We ran time-dependent LDA on MgPt5As [P4/mmm] and found that its main peak of electron energy loss by TDDFT is 26.9 eV. When PbGe2Br3Cl3 [P1] is calculated with r²SCAN+rVV10, the lowest optical vibration at Γ is 36 cm⁻¹, the highest vibration at Γ, with the longitudinal shift is 294 cm⁻¹, the total width of the hyperbolic ranges is 219 cm⁻¹ and the lowest polar vibration is 36 cm⁻¹. We ran DFT-r2SCAN on Ni3GaSnS2 [R-3m] and found that its formation energy is -0.4 eV/atom. When CaGeAsBr3 [P3m1] is calculated with DFT-HSE06, the computed band gap is 1.8 eV. When BiThTe [P4/nmm] is calculated with r²SCAN+rVV10, the volume is 31 Å³/atom. When AlSnO(BO3) (Pnma) is measured, the band gap is 3.73 eV (powder, UV/Vis diffuse reflectance). When AlSnO(BO3) [Pnma] is calculated with DFT-HSE06, the computed band gap is 3.7 eV. When ZrNb [P4/nmm] is calculated with PET-OMAD, Reuss's bound at 300 K (on a structure that the potential relaxed and DFT didn't), the Reuss bulk modulus at 300 K by a learned potential is 99 GPa. We ran r²SCAN+rVV10 on rubidium hexafluoronickelate(IV) (Rb2NiF6) [Fm-3m] and found that its formation energy is -2.5 eV/atom.